DFT results

- KLiSn4Cl10 [I422]: HSE06@PBE calculated smallest direct gap 3.749 eV
- BaSr3O8 [Fmmm], -2% uniaxial strain along [001]: RS-DDH calculated smallest direct gap 5.357 eV
- phenanthrene (C14H10): rVV10 calculated smallest direct gap 2.694 eV
- C7H7IO4 [P-1]: rVV10 calculated smallest direct gap 2.197 eV
- CaAsP2 [P-1, No. 2]: GW (G0W0@r²SCAN) calculated smallest direct gap 1.585 eV
- HfSn2S6, sheet: hybrid DFT (HSE06) calculated smallest direct gap 2.419 eV
- La2SnBr2 (lanthanum tin bromide) [R-3m, No. 166], under biaxial strain of -1% in the (0001) plane: HSE12 calculated smallest direct gap 0.937 eV
- MgCd2Hg2S5 (magnesium cadmium mercury sulfide) [R3m, No. 160], 6 GPa: hybrid DFT (HSE06) calculated smallest direct gap 1.587 eV
- ZrHf2GeO8 [P-42m, No. 111]: LAK calculated smallest direct gap 4.476 eV
- Sr2AgO2Br [R-3m]: DD-r²SCANH calculated smallest direct gap 5.342 eV, median energy of the optical transitions 10.14 eV
- Ge6SnSe8 [R-3], +3.6% shear strain between [1-100] and [0001]: vdW-DF calculated smallest direct gap 0.551 eV
- Zn3MgSeSTe2 [Cm, No. 8]: GW (G0W0@r²SCAN) calculated smallest direct gap 2.610 eV
- KTaF6 (potassium tantalum fluoride) [R-3m, No. 166]: DD-r²SCANH calculated smallest direct gap 12.48 eV, median energy of the optical transitions 18.79 eV
- C6I2N4S2 [P21/c], at 6 GPa: HSE06+D3 calculated smallest direct gap 1.121 eV
- WS2 (tungsten sulfide) [P-6m2, No. 187], under biaxial strain of +0.75% in the (0001) plane: HSE06+D3 calculated smallest direct gap 2.244 eV, hole mass (harmonic mean over directions) 0.670 m_e, energy relative to the unstrained cell 1.881 meV/atom, mean in-plane stress, positive in tension 2.287 GPa; vs measured: WS2 (P63/mmc): smallest direct gap = 1.97 eV (roughly, as the A exciton's energy, at an unstated temperature, by spectroscopic ellipsometry, on exfoliated multilayer flakes); WS2 (single layer, P63/mmc): hole mass = 0.4 m_e (monolayer, film, 110 K, ARPES)
- Ba2CdO3 (barium cadmium oxide) [I4/mmm, No. 139]: HSE12 calculated smallest direct gap 3.847 eV, hole mass (harmonic mean over directions) 1.014 m_e